DFT results

With r²SCAN, we obtain for triclinic CuO₆Y₃ (No. 2) a theoretical smallest direct gap of 1.318 eV.
Calculations on monoclinic sodium diselenide (No. 12) with vdW-DF-cx yield a theoretical smallest direct gap of 0.646 eV.
Calculations on monoclinic ordered CdS₀.₈Se₀.₂ (No. 8) (uniaxial strain ∥ [010]: +1.5%) with HSE yield a theoretical smallest direct gap of 1.916 eV, an energy relative to the unstrained cell of 0.937 meV/atom and a uniaxial stress, positive in tension of 0.767 GPa.
Calculations on trigonal Al₂As₃In₄P₃ (No. 156) with HISS+SOC yield a theoretical smallest direct gap of 1.631 eV.
With TASK, we obtain for HgMoO4 (C2/c) a theoretical smallest direct gap of 3.286 eV.
Calculations on monoclinic InN₃Sc₂ (No. 15) with HSE yield a theoretical smallest direct gap of 2.605 eV.
With r2SCAN+rVV10, we obtain for orthorhombic mercuric sulfate (No. 31) a theoretical smallest direct gap of 2.369 eV.
Experiment gives MgF2 (P42/mnm) a band gap of 12.0 eV. Calculations on MgF2 (Fd-3m) with r²SCAN yield a theoretical smallest direct gap of 7.484 eV.
With PBEsol0, we obtain for tetragonal CdF₄In₂ (No. 139) ((001) plane strained biaxially by +3.6%) a theoretical smallest direct gap of 2.456 eV.
In the lab, unstrained InSe (P-6m2) shows a band gap of 1.31 eV (4 K, near-band-edge photoluminescence peak). Calculations on ε-InSe (P-6m2) (+1.2% biaxial strain in the (0001) plane) with r2SCANh yield a theoretical smallest direct gap of 1.044 eV.
With HSE, we obtain for Cd4S2SeTe (R3m) (+1.5% uniaxial strain along [1-100], other dimensions held) a theoretical smallest direct gap of 0.739 eV.
With HSE, we obtain for monoclinic CdMg₂Se₄Zn (No. 8) ((001) plane strained biaxially by +0.8%) a theoretical smallest direct gap of 2.595 eV.
With HLE16, we obtain for monoclinic Ge₄S₂SeTe (No. 8) (at a pressure of 1 GPa) a theoretical smallest direct gap of 0.633 eV.
Calculations on tetragonal Ag₄I₅Na (No. 139) with HSE yield a theoretical smallest direct gap of 3.170 eV.
With HSE, we obtain for Ca2VAsO7 (Cm) (+1% uniaxial strain along [100]) a theoretical smallest direct gap of 5.415 eV.
Calculations on rhombohedral Cd₅MgSe₆ (No. 146) with HISS+SOC yield a theoretical smallest direct gap of 2.116 eV.
When CdSe (P63mc) is measured, the band gap is 1.7 eV (300 K). With DFT-LDA, we obtain for wurtzite cadmium selenide (No. 186) a theoretical smallest direct gap of 0.324 eV.
Calculations on rhombohedral AsBr₆Li₂Tl (No. 148) with r2SCAN+SOC yield a theoretical smallest direct gap of 2.401 eV.
With B1WC, we obtain for rhombohedral CdHg₂Se₅Zn₂ (No. 160) (lattice fixed to that of CdHg₂Zn₂S₅) a theoretical smallest direct gap of 0.867 eV.
Calculations on tetragonal ordered Ge₀.₂₅Si₀.₇₅ (No. 115) with DFT-LDA yield a theoretical smallest direct gap of 0.648 eV.
Calculations on Ga6N5P (P31m) with MVS yield a theoretical smallest direct gap of 2.193 eV.
Calculations on rhombohedral AuPSr₂ (No. 160) with DFT-LDA yield a theoretical smallest direct gap of 0.461 eV.
With MN12-L, we obtain for trigonal BiK₃O₉Ta₂ (No. 164) ((0001) plane strained biaxially by +2.25%) a theoretical smallest direct gap of 2.280 eV.
With HSE, we obtain for cubic F₆LiRb₂Sc (No. 225) a theoretical smallest direct gap of 9.353 eV.